First-principles data

Task: estimate the r²SCAN result for NaSrFe2O6 (P4/mmm).
Answer: maximum magnetic moment on an individual atom 2.89 Bohr magnetons, magnetization 0.84 T, magnitude of the spin polarization at the Fermi level 42 % and magnetic energy difference ΔE = E_other − EFM (lowest-energy other order) 47 meV per magnetic atom

Q: What does GGA-PBE give for Cr2TiN3 (Immm)?
A: The calculated density is 5.91 g/cm³, the signed distance to the hull of all other phases (positive above) is 51 meV/atom, the E_coh per atom is 5.76 eV atom⁻¹ and the total DOS at the Fermi energy is 0.40 per eV per atom.

Task: estimate the HSE06 result for monoclinic YO2H2F (P2_1/m).
Answer: computed Eg^dir 6.54 eV

Q: What does rev-vdW-DF2 give for ThSe3 (P21/m)?
A: The E_f is -1.4 eV atom⁻¹.

Q: What does r2SCAN+U give for tetragonal NiK3F6 (I4/mmm)?
A: The calculated density is 3.00 g/cm³ and the signed distance to the hull of all other phases (positive above) is 23 meV/atom.

Task: estimate the r2SCAN+rVV10 result for cubic Al4MgPr (F-43m).
Answer: calculated density 3.73 g/cm³, signed distance to the hull of all other phases (positive above) 103 meV/atom and total DOS at the Fermi energy 1.03 per eV per atom

Task: estimate the DD-r2SCANH with spin-orbit coupling result for orthorhombic TaSrO2N (P2_12_12_1).
Answer: computed bandgap 2.4 eV
Measurements on TaSrO2N (perovskite, I4/mcm) find a band gap of 2.2 eV.

Q: What does r2SCAN+rVV10 give for orthorhombic BiYSe3 (Pnma)?
A: The E_f is -1.3 eV atom⁻¹.

Q: What does r²SCAN give for Zr3Fe2H8 (Cmmm)?
A: The calculated density is 5.91 g/cm³, the signed distance to the hull of all other phases (positive above) is 58 meV/atom, the E_coh per atom is 3.85 eV atom⁻¹ and the total DOS at the Fermi energy is 0.10 per eV per atom.

Q: What does r2SCAN+rVV10 give for rhombohedral GaZnSbTe (R3m)?
A: The E_f is -0.3 eV atom⁻¹.

Task: estimate the r²SCAN result for inverse spinel Fe2NiO4 (Imma).
Answer: maximum magnetic moment on an individual atom 3.82 Bohr magnetons, magnetization 0.33 T and magnetic energy difference ΔE = E_other − EFM (lowest-energy other order) -299.7 meV per magnetic atom
When Fe2NiO4 (inverse spinel, Fd-3m) is measured, the ordered moment is 4.73 μB (for Fe, octahedral B site, neutron diffraction). When Fe2NiO4 (spinel, Fd-3m) is measured, the saturation magnetisation is 0.34 T (298 K).

Task: estimate the r²SCAN result for tetragonal Sn13Ni4Ca7 (P4/m).
Answer: calculated density 5.93 g/cm³, signed distance to the hull of all other phases (positive above) -1 meV/atom, E_coh per atom 3.67 eV atom⁻¹ and total DOS at the Fermi energy 0.43 per eV per atom

Task: estimate the GGA-PBE result for beta1-InMg3.
Answer: E_f -0.1 eV atom⁻¹

Task: estimate the r²SCAN result for rhombohedral PtCo5 (R32).
Answer: magnetic moment per atom 1.6 μ_B/atom

Task: estimate the r2SCAN+rVV10 result for tetragonal Zn2WCs2As4 (P4_2/mcm).
Answer: calculated density 5.83 g/cm³ and E_coh per atom 3.28 eV atom⁻¹

Task: estimate the r²SCAN result for ReC (P-6m2).
Answer: E_f 0.2 eV atom⁻¹

Task: estimate the GGA-PBE result for orthorhombic CrGdS3 (Pnma).
Answer: maximum magnetic moment on an individual atom 6.89 Bohr magnetons, magnetization 0.00 T and magnetic energy difference ΔE = E_other − EFM (lowest-energy other order) -34 meV per magnetic atom

Q: What does r²SCAN give for CaNiC2 (Cc)?
A: The E_f is -0.3 eV atom⁻¹.

Task: estimate the r2SCAN+U result for rhombohedral VLiF6 (R-3).
Answer: compression modulus 16 GPa

Q: What does r²SCAN give for trigonal Rh3Ru2 (P-3m1)?
A: The calculated density is 12.43 g/cm³, the signed distance to the hull of all other phases (positive above) is 0 meV/atom, the E_coh per atom is 5.78 eV atom⁻¹ and the total DOS at the Fermi energy is 1.00 per eV per atom.

Q: What does HSE06 give for BeSiN2 (Cm)?
A: The E_f is -1.3 eV atom⁻¹.

Q: What does HSE06 give for NaAlC (Pnma)?
A: The computed bandgap is 2.8 eV.

Task: estimate the GGA-PBEsol result for tetragonal Ni9LaSi4 (I4/mcm).
Answer: V/N 12 Å³/atom
In experiments on it, the volume is 12.71 Å³/atom (diffraction).

Task: estimate the HSE06 result for rhombohedral Lu2LiNaO4 (R-3m).
Answer: computed bandgap 5.9 eV